* Mo3BaO10 in P2_1/c: GW (G₀W₀@HSE06) calculated band gap 4.59 eV
* AlMoFe2 in Fm-3m: r²SCAN calculated band gap 0.00 eV
* cubic K3Sb in Fm-3m: HSE06 calculated band gap 1.47 eV [measured: band gap = 1.4 eV (cubic, p-type)]
* spinel In2CdO4 in Fd-3m: HSE06 calculated band gap 2.57 eV
* ordered Sr0.25Ca0.75O in Pm-3m: HSE06 calculated band gap 5.02 eV
* InCa in I4/mmm: r²SCAN+rVV10 calculated band gap 0.00 eV
* Al5C3N in P6_3/mmc: HSE06 calculated band gap 2.31 eV [measured: Al5C3N (alloy, P63/mmc): band gap = 2.2 eV]
* Ag3AsSe4 in Pmn21: HSE06 calculated band gap 0.93 eV
* RuSrO4 in I4_1/a: r²SCAN calculated band gap 0.89 eV
* Al2Ca3Na2F14 in I2_13: HSE06 calculated band gap 9.60 eV
* AlSbO3 in R-3: HSE06 calculated band gap 3.83 eV
* VTa2C2 in R-3m: r²SCAN calculated band gap 0.00 eV
* tetragonal spinel Mn3O4: r²SCAN+U calculated band gap 1.44 eV
* Al2CuAsSe2 in I-4m2: HSE06 calculated band gap 1.83 eV
* CaNi4B in P6/mmm: PBEsol calculated band gap 0.00 eV
* CdCuF4 in I4/mcm: HSE06 calculated band gap 5.46 eV
* ordered CaSe0.8S0.2 in Immm: HSE06 calculated band gap 3.03 eV
* cubic Laves phase Co2Sc: r²SCAN calculated band gap 0.00 eV [measured: band gap = 0 eV (MgCu2 type, a metal, no gap)]
* Ni5Ge in Cmme: r²SCAN calculated band gap 0.00 eV
* NaGeSbTe3 in P3m1: HSE06 calculated band gap 1.15 eV
* SnZn2SiP4 in I-4: HSE06 calculated band gap 2.03 eV
* SnMn3 in Fm-3m: r²SCAN calculated band gap 0.00 eV [measured: SnMn3 (P63/mmc): band gap = 0 eV (a metal, no gap)]
* NaCaAsO4 in Cmcm: HSE06 calculated band gap 5.50 eV
* AgSbTe in Pnma: r²SCANh calculated band gap 0.21 eV
* Ba3Ca2Si2N6 in C2/c: r²SCAN calculated band gap 1.98 eV
* Ba3Si2As4 in C2/c: DD-r²SCANH with spin-orbit coupling calculated band gap 1.54 eV
* RuCa3LiO6 in R-3c: HSE06 calculated band gap 2.85 eV
* Ba2CaB6O12 in R-3: HSE06 calculated band gap 6.83 eV [measured: optical gap = 6.97 eV (single crystal, UV transmission cutoff)]
* CuNaS2 in Pnnm: HSE06 calculated band gap 1.38 eV
* ZrCuKSe3 in Cmcm: HSE06 calculated band gap 1.04 eV [measured: band gap = 0.9 eV (powder, diffuse reflectance)]
* Ti5P3 in P6_3/mcm: r²SCAN calculated band gap 0.00 eV
* Cs2Li3GaO4 in Ibam: HSE06 calculated band gap 5.51 eV